## BaV2F6 (P-31m), neutral H interstitial, supercell of 27 atoms
r2SCAN+D3(BJ)-ATM results
remark: not the ground state
calculated maximum bandgap in the neighbourhood of the Fermi energy: 2.067 eV
calculated energy separation between the highest filled and lowest empty states: 0.022 eV

## AgInP2Se6 (P-31c), Au substituting for Ag, 1 in 4
HSE06+D3(BJ) results
calculated maximum bandgap in the neighbourhood of the Fermi energy: 1.264 eV
calculated energy separation between the highest filled and lowest empty states: 1.264 eV

## In4Al3Sb7 (Cm), Ge substituting for Sb (site 5 of 7), 1 in 21
DFT-HSE06 results
remark: doubtful: the k-mesh, or the interpolation on it, may be too coarse
calculated maximum bandgap in the neighbourhood of the Fermi energy: 0.956 eV

## MgAl2O4 (Cmcm), W substituting for Mg, 1 in 6
B1WC results
calculated maximum bandgap in the neighbourhood of the Fermi energy: 3.880 eV
calculated energy separation between the highest filled and lowest empty states: 1.840 eV
M_tot per cell: 2 μ_B
largest on-site spin moment: 1.439 μ_B

## Ba3SiO5 (I4/mcm), Ir replacing Si, 1/4 substitution
DFT-r2SCAN results
remark: doubtful
calculated maximum bandgap in the neighbourhood of the Fermi energy: 1.260 eV

## In2Sn3S7 (P2_1/m)
DD-RSH-CAM results
calculated maximum bandgap in the neighbourhood of the Fermi energy: 1.171 eV
calculated energy separation between the highest filled and lowest empty states: 1.171 eV

## In6NP5 (P3m1), As replacing N, 1/4 substitution
r2SCANh results
calculated maximum bandgap in the neighbourhood of the Fermi energy: 0.268 eV
calculated energy separation between the highest filled and lowest empty states: 0.268 eV

## ferroelectric LiNbO3 (R3c), As replacing Nb, 1/8 substitution
DFT-HSE06 results
calculated maximum bandgap in the neighbourhood of the Fermi energy: 4.411 eV
calculated energy separation between the highest filled and lowest empty states: 4.411 eV
experiment: undoped LiNbO3 (R3c): band gap = 3.88 eV (UV absorption edge)

## CdZn3Te4 (P1), Hg replacing Cd, 1/4 substitution
DFT-HSE06 results
calculated maximum bandgap in the neighbourhood of the Fermi energy: 1.792 eV
calculated energy separation between the highest filled and lowest empty states: 1.792 eV

## B6P5Sb (Cm), neutral Sb antisite on the P site (site 4 of 5), supercell of 48 atoms
r2SCAN+D3(BJ)-ATM+SOC results
calculated maximum bandgap in the neighbourhood of the Fermi energy: 0.681 eV
calculated energy separation between the highest filled and lowest empty states: 0.681 eV

## Sr3Ca3As4P2 (P-62m), neutral Ca antisite on the Sr site, supercell of 36 atoms
LAK results
calculated maximum bandgap in the neighbourhood of the Fermi energy: 0.700 eV
calculated energy separation between the highest filled and lowest empty states: 0.700 eV

## As2SSe2 (R-3m), neutral Li interstitial, supercell of 35 atoms
HSE06+D3(BJ) results
calculated maximum bandgap in the neighbourhood of the Fermi energy: 0.847 eV
calculated energy separation between the highest filled and lowest empty states: 0.000 eV
experiment: undoped As2SSe2 (amorphous): optical gap = 1.62 eV (298 K, photon energy where absorption coefficient is about 8 cm-1, optical transmission)

## Cu2CdSiS4 (Pmn2_1), Ga replacing Cd, 1/4 substitution
DSH results
calculated maximum bandgap in the neighbourhood of the Fermi energy: 1.232 eV
calculated energy separation between the highest filled and lowest empty states: 0.736 eV
M_tot per cell: 1 μ_B
largest on-site spin moment: 0.263 μ_B
experiment: undoped Cu2CdSiS4 (wurtz-stannite, Pmn21): band gap = 2.45 eV (300 K, indirect)

## KLiZnTe2 (I-4m2), neutral K vacancy defect, supercell of 25 atoms
DFT-r2SCAN results
calculated maximum bandgap in the neighbourhood of the Fermi energy: 2.090 eV
calculated energy separation between the highest filled and lowest empty states: 0.000 eV

## Mg3Sc2SiO8 (Cm), Cu replacing Mg (site 1 of 3), 1/6 substitution
DD-RSH-CAM results
calculated maximum bandgap in the neighbourhood of the Fermi energy: 7.173 eV
calculated energy separation between the highest filled and lowest empty states: 7.173 eV
M_tot per cell: 1 μ_B
largest on-site spin moment: 0.894 μ_B

## δ-TaNO, neutral Ta vacancy defect, supercell of 30 atoms
DFT-HSE06 results
calculated maximum bandgap in the neighbourhood of the Fermi energy: 1.877 eV
calculated energy separation between the highest filled and lowest empty states: 1.877 eV
M_tot per cell: 3 μ_B
largest on-site spin moment: 1.512 μ_B
experiment: undoped TaNO (P21/c): band gap = 2.5 eV (approximate value)

## CdSnO3 (P2_1/m), Bi replacing Sn, 1/6 substitution
DFT-HSE06 results
remark: doubtful
calculated maximum bandgap in the neighbourhood of the Fermi energy: 0.656 eV
experiment: undoped CdSnO3 (perovskite): band gap = 3.0 eV

## cubic SrTiO3 (Pm-3m), Zr substituting for Sr, 1 in 8
HISS results
remark: doubtful: the cell's symmetry or starting geometry may have kept it from a lower structure
calculated maximum bandgap in the neighbourhood of the Fermi energy: 3.943 eV
calculated energy separation between the highest filled and lowest empty states: 0.000 eV
M_tot per cell: 2 μ_B
largest on-site spin moment: 0.423 μ_B
experiment: undoped SrTiO3 (Pm-3m): band gap = 3.2 eV (bulk)

## Cd5Zn2S7 (Cm)
PBE0 results
calculated maximum bandgap in the neighbourhood of the Fermi energy: 3.006 eV
calculated energy separation between the highest filled and lowest empty states: 3.006 eV

## BaMo6Te6 (P-6), Sb replacing Mo (site 1 of 2), 1/12 substitution
DFT-HSE06 results
remark: doubtful: a hybrid seldom loses a moment, so this one has probably kept a false state from its start
calculated maximum bandgap in the neighbourhood of the Fermi energy: 0.324 eV
calculated energy separation between the highest filled and lowest empty states: 0.000 eV
M_tot per cell: 0.000 μ_B
largest on-site spin moment: 0.003 μ_B

## Cs2HgSnTe4 (I-42m)
DFT-HSE06 results
calculated maximum bandgap in the neighbourhood of the Fermi energy: 1.482 eV
calculated energy separation between the highest filled and lowest empty states: 1.482 eV

## Cd3ZnSeTe3 (Pm), neutral Se antisite on the Te site (next to 3 Cd and 1 Zn), supercell of 32 atoms
HSEsol results
calculated maximum bandgap in the neighbourhood of the Fermi energy: 1.424 eV
calculated energy separation between the highest filled and lowest empty states: 1.424 eV

## MgVO3 (Cmcm), P substituting for O (2-fold site), 1 in 18
DFT-HSE06 results
calculated maximum bandgap in the neighbourhood of the Fermi energy: 2.907 eV
calculated energy separation between the highest filled and lowest empty states: 2.907 eV
M_tot per cell: 5 μ_B
largest on-site spin moment: 0.796 μ_B

## thortveitite-type Sc2Ge2O7, C replacing Ge, 1/6 substitution
DFT-r2SCAN results
calculated maximum bandgap in the neighbourhood of the Fermi energy: 4.550 eV
calculated energy separation between the highest filled and lowest empty states: 4.550 eV

## Cu2HgO4 (I4_1/amd), neutral Hg antisite on the Cu site, supercell of 28 atoms
DFT-r2SCAN results
calculated maximum bandgap in the neighbourhood of the Fermi energy: 0.306 eV
calculated energy separation between the highest filled and lowest empty states: 0.306 eV

## GaAlTeS (P3m1)
rVV10 results
calculated maximum bandgap in the neighbourhood of the Fermi energy: 0.646 eV
calculated energy separation between the highest filled and lowest empty states: 0.646 eV

## AuI (Cmcm)
HSE06+D3(BJ) results
calculated maximum bandgap in the neighbourhood of the Fermi energy: 2.499 eV
calculated energy separation between the highest filled and lowest empty states: 2.499 eV

## SiO2 (C2/m), S substituting for O (site 2 of 8), 1 in 24
DFT-HSE06 results
calculated maximum bandgap in the neighbourhood of the Fermi energy: 5.901 eV
calculated energy separation between the highest filled and lowest empty states: 5.901 eV
experiment: undoped SiO2 (amorphous, fused silica): band gap = 9.0 eV (298 K)

## InGa2As3 (C222_1)
DFT-r2SCAN results
calculated maximum bandgap in the neighbourhood of the Fermi energy: 0.557 eV
calculated energy separation between the highest filled and lowest empty states: 0.557 eV

## RhTe6Cl3 (R-3c), neutral Cl interstitial, 40-atom cell
HSE06+D3(BJ) results
calculated maximum bandgap in the neighbourhood of the Fermi energy: 1.524 eV
calculated energy separation between the highest filled and lowest empty states: 0.000 eV

## Sc2Se3 (C2/c), neutral Se self-interstitial, supercell of 30 atoms
DD-r2SCANH results
calculated maximum bandgap in the neighbourhood of the Fermi energy: 1.519 eV
calculated energy separation between the highest filled and lowest empty states: 1.519 eV
experiment: undoped Sc2Se3 (Fddd): band gap = 2.13 eV

## Ga7P3As2Sb2 (P1)
MS-PBEl results
calculated maximum bandgap in the neighbourhood of the Fermi energy: 0.700 eV
calculated energy separation between the highest filled and lowest empty states: 0.700 eV